Simulation summary

AM05 gives Fe2Al3Ga (C2) (remark: doubtful: the gap is so narrow that the bands may be crossed or inverted) a calculated band gap of 0.1 eV.
PBEsol predicts that MnHgI2 (C2/m) has a magnetic moment of 0.0 Bohr magnetons per atom.
BLYP gives Mg6Si2NF (Fm-3m) (-0.8% (111) biaxial strain) a strain energy of 0.938 meV/atom and an average of the two in-plane principal stresses (tension taken as positive) of -1.101 GPa.
LDA predicts that Sr2Au3Ag4 (Fmmm) has an average DOS within approximately ±0.2 eV of the Fermi level of 0.323 states/eV per atom.
PET-OMat-S (machine-learned potential) gives PbGe4SiN8 (I-4) (+1.6% uniaxial deformation along [001]) an atomic volume of 12 Å^3/atom.
MS-B86bl predicts that Ag8Si (I4/mmm) (remark: doubtful: the k-mesh, or the interpolation on it, may be too coarse) has an average DOS within approximately ±0.2 eV of the Fermi level of 0.250 states/eV per atom.
HSE06 gives Co2Pt2Ni3Al7 (P4/mmm) (+2% (001) biaxial strain) (remark: doubtful: the cells may be in different spin or electronic states, so their differences needn't come from the stated change) a magnetic moment of 0.1 Bohr magnetons per atom.
r2SCAN+SOC gives B2AsBi (R3m) an atomic volume of 17 Å^3/atom.
PET-OMat-S (machine-learned potential) gives MnFeCoNi (R3m) (+4.5% (0001) biaxial strain) an atomic volume of 12 Å^3/atom.
M08-SO gives CH4N2Se (P4/nmm) (external pressure of 1 GPa) a calculated band gap of 6.8 eV.
PBEsol gives SrPdBr6 (R-3) a Θ_D (elastic) of 139.8 K.
PET-OMat-S (machine-learned potential) predicts that YIrAl (P-62m) has a G_H of 35.04 GPa, an E_Hill of 95.56 GPa, an elastic modulus C11 of 150.6 GPa, an elastic modulus C12 of 84.93 GPa, an elastic modulus C13 of 108.1 GPa and an elastic modulus C33 of 154.2 GPa.
PBEsol predicts that Zr2CoZn (P4/mmm) (with the lattice vectors of Ti2CoZn) has a calculated band gap of 0.0 eV.
PBEsol gives Cs2CuCl3Br (I4mm) a heat of formation of -1.4 eV atom⁻¹.
LDA gives beta-MoSi2 (+1.5% uniaxial deformation along [0001]) (remark: doubtful: the gap is so narrow that the bands may be crossed or inverted) a calculated band gap of 0.1 eV.
PBEsol gives Tl2NaSmCl6 (Fm-3m) a lowest optical phonon frequency at Γ (imaginary shown as negative) of -71.29 cm-1.
HSE06+D3 gives C6H17SbN2O5 (P-1) (with the lattice vectors of C6H17AsN2O5) a calculated band gap of 4.2 eV.
r²SCAN predicts that NaS8 (Cm) (at 1.5 GPa) has an atomic volume of 23 Å^3/atom.
r2SCAN+D3(BJ) gives Ti3Te2Se (C2/m) an atomic volume of 21 Å^3/atom.
MACE-MPA-0 (machine-learned potential) gives Pt2NiIrAl6 (P3m1) a heat of formation of -0.8 eV atom⁻¹.
LDA predicts that NaLiSn2Cl6 (R3) (remark: doubtful: it includes the strain energy of another functional's geometry) has a heat of formation of -1.5 eV atom⁻¹.
PBEsol predicts that ordered W0.5Mo0.5Pt (Cmmm) has a transverse elastic wave velocity in the polycrystal of 2.957 km s⁻¹ and a Θ_D (elastic) of 397.8 K.
r²SCAN gives Mo4Al2CN (P-31m) an average DOS within approximately ±0.4 eV of the Fermi level of 0.705 states/eV per atom.
BEEF-vdW predicts that V5Cu (P4/mmm) (with the lattice vectors of Nb5Cu) has an average DOS within approximately ±0.2 eV of the Fermi level of 1.648 states/eV per atom.
PET-OMat-S (machine-learned potential) predicts that HfTaNbWC4 (Cm) (-1.5% uniaxial deformation along [001]) has an atomic volume of 11 Å^3/atom.
PBEsol gives LaSmBiO2 (P4/mmm) a heat of formation of -2.6 eV atom⁻¹.
GW (G₀W₀@PBEsol) predicts that rock-salt ScSe (Fm-3m) (-1.5% biaxial strain in the (111) plane) has a calculated band gap of 0.0 eV.
HSE06 predicts that Cs2PdIClBr2 (Pm) has an incompressibility of 8 GPa.
HSE06 predicts that Y5OSe4 (I4/m) has an average DOS within approximately ±0.2 eV of the Fermi level of 0.458 states/eV per atom.
HSE06 gives wurtzite ZnTe (P63mc) (+3% biaxial strain in the (11-20) plane) an atomic volume of 30 Å^3/atom. Experiment gives unstrained ZnTe (P63mc) a volume of 27.59 Å³/atom (diffraction).
LDA predicts that Hg2PoTe (P4/mmm) has a lowest optical phonon frequency at Γ (imaginary shown as negative) of 14.65 cm-1.
r2SCANh predicts that MgSb4O8 (P-1) (on the lattice of MgBi4O8) has a calculated band gap of 2.4 eV.